Computed values

[r²SCAN+U] Li7W5O16 (P-1): bulk modulus = 83 GPa
[r²SCAN+D4] ikunolite (Bi4S3) (R-3m): bulk modulus = 32 GPa
[r2SCAN] AgCaZn (C2/m), neutral vacancy on the calcium sublattice (V_Ca): change of the net moment by a vacancy = 0.00 μB
[r²SCAN+rVV10] As2CdSr2 (Cmc2_1), (001) face (remark: may be polar): surface energy = 0.88 J/m2
[r2SCAN] AgAsCu2Te4 (I-42m): formation energy = -0.05 eV/atom
[r²SCAN+rVV10] Cd2SSe2Zn (Cmc2_1), interstitial beryllium atom (Be_i) (remark: with one Zn atom pushed out of its site): volume that one added Be atom takes up = 3.0 Å³
[r²SCAN+rVV10] Cr3NNb3 (Fd-3m): formation energy = -0.37 eV/atom
[r²SCANh] CuIn16O32Zn7 (P-43m): calculated band gap = 2.24 eV
[r2SCAN] WCo2B4 (Immm): calculated band gap = 0.00 eV
[r²SCAN+rVV10] BaUSi2O8 (Cmcm): formation energy = -3.26 eV/atom
[r²SCAN+rVV10] AgSbBr4 (P2/c): volume = 30.6 Å³/atom
[r²SCAN+U] fergusonite lanthanum orthoniobate (C2/c): formation energy = -3.52 eV/atom
[a fit to the RPA's screening (on r²SCAN's bands)] ordered Sr0.5Ca0.5UO4 (R-3m): inverse range of the screening = 1.41 Å⁻¹
[r2SCAN] H10B2N2 (hydrazine bisborane) (Pc): formation energy = -0.34 eV/atom
[r2SCAN] In2TiO5 (indium titanate) (Pnma), neutral vacancy on the oxygen sublattice (V_O), O-rich: formation energy = 4.54 eV
[r2SCAN] SiTe3 (P21/c): electronic permittivity by r2SCAN = 6.36
[r²SCAN+rVV10] CuHfSi2 (P4/nmm): bulk modulus = 146 GPa
[r2SCAN] Sc5Rh2In4 (Pbam), (010) surface: work function = 3.63 eV
[r²SCAN+rVV10] Al3La4O10 (I4/mmm), (001) face: surface energy = 1.13 J/m2
[r2SCAN] AlPtTi2 (I4/mmm): largest atomic moment = 0.88 μB, magnetisation = 0.00 T, size of the spin polarisation at Fermi level = 0.00 %, lead of parallel spins over the best other order = -34 meV per magnetic atom
[r²SCAN+rVV10] AgCu8Hg4Se8Si3Te8 (C2): density = 6.55 g/cm³, energy above competing phases = 68 meV/atom, cohesive energy = 3.16 eV/atom, states at Fermi level = 0.36 per eV per atom
[RPBE] Au3InBi2 (Cmcm), (100) surface (remark: relaxed again to a volume 8% larger than its try's): adsorption energy of H by RPBE = 0.43 eV, adsorption energy of S by RPBE = 0.13 eV, adsorption energy of H less that of S by RPBE = 0.30 eV
[r2SCAN] Ti4C3N (R-3m): surface energy of the lowest termination of the easiest face = 1.65 J/m², work function of the lowest termination of the easiest face = 3.88 eV
[BEEF-vdW] brannerite-type magnesium metavanadate, compare: structure (remark: relaxed again to a c axis 25% longer than its try's): formation energy in BEEF-vdW = -2.500 eV per atom, spread of the formation energy over BEEF-vdW's ensemble = 0.241 eV per atom, spread of the energy above the lower structure in its try's report = 8 meV per atom, share of the ensemble in which it lies below the lower structure in its try's report = 2 % [measured: formation enthalpy -2200 kJ/mol (298 K, Kubaschewski's thermochemical tables)]